## Hf₂ZrTiO₈ [#3], ε_biax = -1% in the (001) plane
DFT-PBEsol results
volume: 13 Å³ per atom

## KLaZr₂O₆ [#38]
AM05 results
remark: doubtful
mean electron effective mass: 0.64 electron masses

## Co₃PdSi₄ [#146], ε_biax = -2% in the (101̄0) plane
PET-OMat-S (machine-learned potential) results
energy relative to the unstrained cell: 10.35 meV/atom
mean in-plane stress, positive in tension: -7.178 GPa

## LuYAl₂O₆ [#225]
DFT-PBEsol results
lattice constant a: 7.323 Å
density: 7.000 g/cm³
mean distance to the nearest neighbour: 1.982 Å
shortest distance from Lu to its first shell of neighbours: 2.589 Å
longest distance from Lu to its first shell of neighbours: 2.589 Å

## Sr3LaTa3O12 [R3m]
AM05 results
formation energy: -3.2 eV per atom

## InGaAl2P4 [P-4m2]
DFT-PBE results
lattice constant a: 3.970 Å
lattice constant c: 11.24 Å
density: 3.396 g/cm³
mean distance to the nearest neighbour: 2.412 Å

## AlGaB4N6 [Pm], -3% biaxial strain in the (001) plane, other dimensions held
DFT (r2SCAN) results
mean distance to the nearest neighbour: 1.577 Å
shortest distance from N to its first shell of neighbours: 1.494 Å
longest distance from N to its first shell of neighbours: 1.639 Å

## MgCdSn₂O₆ [#146], -1% [11̄00] uniaxial strain
DFT-PBEsol results
hole mass (harmonic mean over directions): 2.156 m_e
energy relative to the unstrained cell: 0.815 meV/atom
uniaxial stress, positive in tension: -2.003 GPa

## Mg₂Au₃Zn [#166]
DFT (r2SCAN) results
density of states within about 0.2 eV of the Fermi level: 0.335 states/eV per atom

## MgYAuCd [#216], lattice fixed to that of MgYAuIn
PW91 results
density of states within about 0.2 eV of the Fermi level: 0.528 states/eV per atom
mean Fermi velocity: 6.369 10⁵ m/s

## NiO (nickelous oxide) [#166], +1.5% [112̄0] uniaxial strain
rigid-ion Morse (force field) results
energy relative to the unstrained cell: 1.788 meV/atom
uniaxial stress, positive in tension: 4.140 GPa

## LiMn2Te4 [Fd-3m], no spin
DFT-PBE results
computed band gap: 0.0 eV

## BaS₂ (barium disulfide) [#63]
DFT-PBE results
volume: 33 Å³ per atom
experimental value: BaS2 (C2/c): volume 29.04 Å³/atom (diffraction)

## TaNbSb₂O₁₀ [#6]
DFT-PBEsol results
mean distance from the Sb site to its first shell of neighbours: 1.974 Å

## ZnSiN₂ (zinc silicon nitride) [#156], ε_biax = +1.2% in the (0001) plane
DFT-PBE results
computed band gap: 0.5 eV

## La₂Sb [#139], ε_biax = -2% in the (001) plane
DFT-PBE results
strain normal to the (001) plane: 1.254 %